Cd1 Pb1 Te2 (R-3m) (+2.4% uniaxial strain along [0001]) was studied in GGA-PBEsol, where its computed energy band gap equals 0.00 eV.
Within r2SCAN+rVV10, tetragonal LaOBiS2 (+1.5% uniaxial strain along [110], other dimensions held) is found to have a computed energy band gap of 1.10 eV. In experiments on unstrained LaOBiS2 (tetragonal layered, CeOBiS2 type, P4/nmm), the band gap is 1.0 eV (powder, diffuse reflectance).